DFT results

Sc3Sb2Bi in P63/mmc / DFT-HSE06 / calculated energy gap: 0.0 eV
ordered Sc<sub>2</sub>S<sub>0.5</sub>Se<sub>2.5</sub> in C2/m, +2.4% uniaxial deformation along [100] / DFT-PBEsol / mean density of states in a window of roughly ±0.2 eV centred on E<sub>F</sub>: 0.162 states/eV per atom / strain energy: 3.739 meV/atom / tension-positive uniaxial stress: 2.254 GPa
3R-LaCuO<sub>2</sub>, -1.5% biaxial strain parallel to (11-20) / DFT-r2SCAN (remark: doubtful) / hole eff. mass (directional harmonic avg.): 1.952 mₑ
ordered Cd<sub>0.5</sub>Zn<sub>0.5</sub>S<sub>0.5</sub>Se<sub>0.5</sub> in R3m, +2.25% [1-100]/[0001] shear strain / DFT-HSE06 / calculated energy gap: 1.8 eV [expt.: Cd0.5Zn0.5S0.5Se0.5 (wurtzite, P63mc): band gap 2.45 eV (film, 300 K, optical transmission)]